Computed values

We ran GGA-PBEsol on Co$_{2}$Cu$_{7}$Fe$_{3}$ (P$\bar{4}$m2) (at a pressure of 4 GPa) and found that its volume per atom is 11.1 A^3/atom. When In4NPAs2 (P-42m) (at 2 GPa) is calculated with GFN1-xTB (tight binding), the volume per atom is 23.7 A^3/atom. When CoFe$_{2}$ (Fmmm) (-1% isotropic strain within the (001) plane) is calculated with MACE-MPA-0 (machine-learned potential), the volume per atom is 11.6 A^3/atom. We ran GFN1-xTB (tight binding) on Al$_{3}$AsIn$_{2}$P$_{4}$ (R3m) and found that its volume per atom is 23.4 A^3/atom. We ran Stillinger-Weber (force field) on Cd$_{2}$HgSe$_{3}$ (Imm2) and found that its volume per atom is 27.8 A^3/atom. When Al$_{2}$Mg$_{3}$O$_{6}$ (R3m) is calculated with PBE+D3, the volume per atom is 10.7 A^3/atom. When Al7GaN8 (P3m1) is calculated with PET-OMAD-S (machine-learned potential), the volume per atom is 10.6 A^3/atom. We ran GGA-PBE on CdZn5S5Se (P3m1) (-1.6% biaxial strain in the (10-10) plane) and found that its volume per atom is 21.3 A^3/atom. We ran GGA-PBE on Ge$_{2}$HfNi (Pmc2$_{1}$) and found that its volume per atom is 16.6 A^3/atom. When Se$_{6}$Sn$_{2}$Ti (R$\bar{3}$) (-1.5% isotropic strain within the (0001) plane) is calculated with vdW-DF2, the volume per atom is 28.3 A^3/atom. We ran GGA-PBE on FeCu3Co4Mn4Ni4 (I4mm) and found that its volume per atom is 11.6 A^3/atom. We ran CHGNet 0.3.0 (machine-learned potential) on Ba4Bi3 (I-43d) (+1.5% biaxial strain in the (111) plane) and found that its volume per atom is 45.6 A^3/atom. In the lab, unstrained Ba4Bi3 (I-43d) shows a volume of 41.94 Å³/atom (diffraction). We ran r2SCAN meta-GGA on InSbO4 (P3121) and found that its volume per atom is 16.6 A^3/atom. We ran MACE-MPA-0 (machine-learned potential) on ordered Cd$_{0.5}$Zn$_{0.5}$Te (R3m) (+1% uniaxial strain parallel to [11$\bar{2}$0]) and found that its volume per atom is 33.4 A^3/atom. We ran rSCAN on rock-salt TaC (Fm-3m) and found that its volume per atom is 11.1 A^3/atom. Experiment gives it a volume of 11.04 Å³/atom (diffraction). When Pt2SSe3 (P-1) is calculated with PBE+D3(BJ), the volume per atom is 19.2 A^3/atom. We ran GGA-PBEsol on C$_{4}$Si$_{3}$Ta (P3m1) and found that its volume per atom is 11.3 A^3/atom. We ran SevenNet-l3i5 (machine-learned potential) on rhombohedral BFO (+2.25% isotropic strain within the (0001) plane) and found that its volume per atom is 13.3 A^3/atom. As measured, unstrained BiFeO3 (R3c) has a volume of 12.47 Å³/atom (295 K, diffraction). We ran rev-vdW-DF2 on Al$_{2}$B$_{2}$N$_{3}$P (Pmm2) (at a pressure of 0.5 GPa) and found that its volume per atom is 12.4 A^3/atom. When A15 IrTi$_{3}$ (-2.4% uniaxial strain parallel to [111]) is calculated with GGA-PBE, the volume per atom is 15.8 A^3/atom. As measured, unstrained IrTi3 (Pm-3n) has a volume of 15.71 Å³/atom (diffraction). When MoNbS$_{2}$Se$_{2}$ (P3m1) is calculated with GFN1-xTB (tight binding), the volume per atom is 17.9 A^3/atom. When Ta2Nb2CN3 (P4/mmm) is calculated with r2SCAN meta-GGA, the volume per atom is 10.8 A^3/atom. When As$_{2}$O$_{7}$Si (P6$_{3}$/m) is calculated with GGA-PBE, the volume per atom is 13.4 A^3/atom. We ran MACE-MPA-0 (machine-learned potential) on InGa2AlO6 (R3) (+3% uniaxial strain along [1-100]) and found that its volume per atom is 10.5 A^3/atom. When β-tin(IV) nitride (-3% isotropic strain within the (0001) plane) is calculated with SCAN, the volume per atom is 16.0 A^3/atom. We ran PET-OMat-S (machine-learned potential) on Cd$_{2}$MgO$_{6}$Zn$_{3}$ (P3m1) and found that its volume per atom is 13.8 A^3/atom. When 15R-SiC (R3m) (+0.75% biaxial strain in the (0001) plane) is calculated with GGA-PBEsol, the volume per atom is 10.5 A^3/atom. Experiment gives unstrained SiC (P3m1) a volume of 10.33 Å³/atom (diffraction). When Al$_{7}$As$_{5}$P$_{2}$ (R3m) is calculated with DFT-LDA, the volume per atom is 21.6 A^3/atom. We ran GGA-PBEsol on BaGa$_{8}$Sc (C2/m) and found that its volume per atom is 20.1 A^3/atom. We ran SevenNet-l3i5 (machine-learned potential) on AlTaO4 (Cmmm) and found that its volume per atom is 10.6 A^3/atom. Experimentally, AlTaO4 (C2/m) has a volume of 11.73 Å³/atom (diffraction). When ordered W$_{0.5}$Mo$_{0.5}$Te$_{2}$ (P$\bar{6}$m2) (+0.8% isotropic strain within the (0001) plane) is calculated with rev-vdW-DF2, the volume per atom is 26.0 A^3/atom. When Cd$_{3}$GeIn$_{2}$O$_{8}$ (Cm) is calculated with GGA-PBE, the volume per atom is 14.1 A^3/atom.